DFT results

HSE06 gives ceria (CeO2) (Fm-3m) a theoretical band gap of 3.64 eV. In the lab, it shows a band gap of 3.19 eV.

revTPSS gives NbW3S7Se (P3m1) a theoretical band gap of 0.00 eV.

PBE0@PBE gives Pb4S2SeTe (Pm) a theoretical band gap of 1.22 eV.

r2SCAN predicts that Pd2Ni2GeSi3 (Pm) (-1.2% biaxial strain in the (010) plane) has a theoretical band gap of 0.00 eV.

LDA gives MoP2 (Cmc21) (+1.5% shear strain between [100] and [010]) a theoretical band gap of 0.00 eV. Measurements on unstrained MoP2 (orthorhombic Cmc21) find a band gap of 0 eV (metallic, no gap).

LDA gives Cd2Zn3S3Se2 (R3m) a theoretical band gap of 0.64 eV.

PBEsol gives Sc2Al3BN6 (P3m1) a theoretical band gap of 2.42 eV.

HSE06 gives β-Si3N4 (P63/m symmetry prior to optimization) a theoretical band gap of 5.71 eV. In the lab, Si3N4 (amorphous) shows a band gap of 5.0 eV (approximate value).

PBE gives HfCo6Ge6 (P6/mmm) (-2.4% uniaxial strain along [1-100], other dimensions held) a theoretical band gap of 0.00 eV.

HSE06@PBE predicts that Mg3CdZn2O6 (P3m1) (at 7.5 GPa) has a theoretical band gap of 3.46 eV.

PBE0@PBE gives Ag2Na2Cl3Br (Pmm2) (biaxially strained by +0.8% in the (001) plane) a theoretical band gap of 4.41 eV.

r2SCAN gives hafnium platinum silicide (HfPtSi) (Pnma) (biaxially strained by +1% in the (001) plane) a theoretical band gap of 0.00 eV.

GFN1-xTB (tight binding) gives tantalum molybdenum sulfide (TaMo3S8) (Pmm2) (-2.4% uniaxial strain parallel to [001]) (remark: doubtful: it relaxed to a cell whose proportions differ from the given one's by over 8%) a theoretical band gap of 0.00 eV.

GW (G₀W₀@PBE) predicts that AgO4I (I-42m) (biaxially strained by +2% in the (001) plane) has a theoretical band gap of 1.83 eV. When unstrained AgO4I (I41/a) is measured, the optical gap is 1.69 eV (powder, direct, UV-vis diffuse reflectance).

HSE06 predicts that pre-perovskite PbTiO3 (biaxially strained by +3% in the (001) plane) has a theoretical band gap of 3.82 eV.

HSE06@PBE predicts that an ultrathin sheet of Sn2SSe (+1.2% uniaxial strain along the shortest lattice vector) has a theoretical band gap of 1.22 eV.

GW (G₀W₀@PBE) gives cubic SrF2 (at 6 GPa) a theoretical band gap of 10.35 eV.

LAK predicts that InB3N4 (Pmm2) has a theoretical band gap of 0.28 eV.

HSE06+D3(BJ) predicts that GeSi5N8 (Pm) (biaxially strained by -2% in the (010) plane) has a theoretical band gap of 5.36 eV.

PBEsol gives Ag9InGeBi (P3m1) a theoretical band gap of 0.00 eV.

PBEsol gives L10 NiAu (in the ferromagnetic phase) a theoretical band gap of 0.00 eV.

LDA gives 4H-SiC ((0001) biaxial strain, ε_∥ = +3.6%, ε_⊥ = 0) a theoretical band gap of 1.91 eV. As measured, unstrained SiC (4H polytype, P63mc) has a band gap of 3.26 eV.

LAK gives lead titanium tin oxide (Pb2TiSnO6) (P4mm) (biaxially strained by +2% in the (001) plane) a theoretical band gap of 2.25 eV.

AM05 gives zirconium niobium nitride (Zr6NbN7) (R-3m) (biaxially strained by -1% in the (0001) plane) a theoretical band gap of 0.00 eV.

PBEsol gives BaTeSe (Fmmm) a theoretical band gap of 0.32 eV.

vdW-DF-cx gives zirconium titanium nitride (ZrTiN2) (C2/m) (-1.5% uniaxial strain parallel to [001]) a theoretical band gap of 0.00 eV.

PBE gives tin silicide (SnSi3) (P-4m2) (biaxially strained by -1% in the (110) plane) a theoretical band gap of 0.20 eV.

LDA gives HfSiCN (R3m) a theoretical band gap of 0.00 eV.

HSE06@PBE predicts that BiNbO4 (Pnna) has a theoretical band gap of 4.56 eV. Measurements on it find an optical gap of 3.08 eV (at an unstated temperature, by diffuse reflectance, on a polycrystal).

r2SCAN gives barium nickel phosphide (BaNi2P2) (I4/mmm) ((001) biaxial strain, ε_∥ = +2%, ε_⊥ = 0) a theoretical band gap of 0.00 eV. Measurements on unstrained BaNi2P2 (122 type, I4/mmm) find a band gap of 0 eV (a metal, no gap).

PBEsol gives CaTi2Sn2 (P4/nmm) a theoretical band gap of 0.00 eV.

PBE predicts that LiZnP (F-43m) (-1% biaxial strain in the (001) plane) has a theoretical band gap of 1.25 eV. Measurements on unstrained LiZnP (half-Heusler, F-43m) find a band gap of 2.04 eV.